Calculations on orthorhombic Ga6P5As (space group Pmm2) ((100) plane strained biaxially by +0.8%) with MACE-MPA-0 (machine-learned potential) yield a volume of 21.5 Å³/atom. Calculations on ZrNb2CN2 (space group P3m1) with r2SCAN yield a volume of 11.4 Å³/atom. With PBEsol, we obtain for rhombohedral TaCu (space group R-3m) a volume of 15.1 Å³/atom. With PBE, we obtain for tetragonal HfZr2O6 (space group I4/mmm) a volume of 11.1 Å³/atom. Calculations on orthorhombic zirconia (space group Pbcn) with MACE-MPA-0 (machine-learned potential) yield a volume of 13.0 Å³/atom. In experiments on ZrO2 (P21/c), the volume is 11.73 Å³/atom (298 K, diffraction). Calculations on hexagonal Ta3Al3C5 (space group P63/mmc) with PET-MAD-S 1.6 (machine-learned potential) yield a volume of 11.2 Å³/atom. Calculations on tetragonal ZrNbCN (space group P4/mmm) with PBE yield a volume of 11.7 Å³/atom. With r2SCAN, we obtain for AlB2-type hafnium diboride ([0001] axis strained uniaxially by -1.6%) a volume of 9.8 Å³/atom. Experiment gives unstrained HfB2 (P6/mmm) a volume of 9.90 Å³/atom (diffraction). With PBEsol, we obtain for cubic ordered Sc0.75Al0.25N (space group P-43m) ([110] axis strained uniaxially by +1.5%) a volume of 13.3 Å³/atom. Calculations on trigonal SnTiS4 (space group P-3m1) with PBE+D3(BJ) yield a volume of 20.4 Å³/atom. Calculations on hexagonal SbTe (space group P63/mmc) with PBE+D2 yield a volume of 37.5 Å³/atom. Calculations on Fe2Co2Pd3Ni (space group P2/m) (+0.8% biaxial strain in the (001) plane) with PET-OMat-S (machine-learned potential) yield a volume of 13.1 Å³/atom. Calculations on monoclinic Ti4MoN5 (space group C2/m) ((001) plane strained biaxially by -1%) with PBEsol yield a volume of 9.3 Å³/atom. With PET-OMat-S (machine-learned potential), we obtain for cubic strontium hafnate (space group Pm-3m) a volume of 14.2 Å³/atom. Calculations on tetragonal Hf2GeSiO8 (space group I-4) ([100] axis strained uniaxially by -1.5%) with MACE-MPA-0 (machine-learned potential) yield a volume of 10.2 Å³/atom. With PBEsol, we obtain for trigonal MgCd2ZnTe4 (space group P3m1) a volume of 32.5 Å³/atom. Calculations on cubic CsRbSnI6 (space group F-43m) ((111) plane strained biaxially by -1.5%) with PET-OMat-S (machine-learned potential) yield a volume of 46.8 Å³/atom. Calculations on hexagonal titanium monosulfide (space group P63/mmc) with PBEsol yield a volume of 14.3 Å³/atom. Measurements on TiS (P63/mmc) find a volume of 15.18 Å³/atom (diffraction). With PET-MAD-S 1.6 (machine-learned potential), we obtain for trigonal InGa2ScN4 (space group P3m1) a volume of 13.2 Å³/atom. Calculations on Ba2InNbO6 (space group P4/mmm) (-1% biaxial strain in the (001) plane) with PBE yield a volume of 14.6 Å³/atom. Calculations on cubic niobium iron antimonide (space group F-43m) ([001] axis strained uniaxially by +4.5%) with PET-OMat-S (machine-learned potential) yield a volume of 18.2 Å³/atom. With PBEsol, we obtain for trigonal Ge2Sn (space group P-3m1) a volume of 26.7 Å³/atom. Calculations on tetragonal HfPdNi2Ge2 (space group P4mm) with PBEsol yield a volume of 14.4 Å³/atom. With r2SCAN, we obtain for w-boron nitride (space group P63mc) a volume of 5.9 Å³/atom. In the lab, BN (F-43m) shows a volume of 5.91 Å³/atom (diffraction). With LDA, we obtain for orthorhombic ordered Si0.5Sn0.5 (space group Imm2) ((001) plane strained biaxially by +1.2%) a volume of 26.1 Å³/atom. With PBEsol, we obtain for rhombohedral LaBiFe2O6 (space group R32) a volume of 11.1 Å³/atom. With PBE, we obtain for monoclinic ZrTaSi2 (space group P21/m) ([001] axis strained uniaxially by -1.6%) a volume of 16.4 Å³/atom. Calculations on tetragonal perovskite barium titanate with PBE yield a volume of 13.6 Å³/atom. In the lab, it shows a volume of 12.86 Å³/atom (diffraction). Calculations on NaNbO3 (space group R3m) with r2SCAN yield a volume of 12.5 Å³/atom. In experiments on NaNbO3 (Pbcm), the volume is 11.88 Å³/atom (diffraction). Calculations on trigonal InB2Sb3 (space group P3m1) (1.5 GPa) with r2SCAN yield a volume of 22.9 Å³/atom. Calculations on orthorhombic ZnSiN2 (space group Pna21) with optB88-vdW yield a volume of 10.6 Å³/atom. With PBE, we obtain for monoclinic Ni3Al4 (space group Cm) a volume of 13.3 Å³/atom.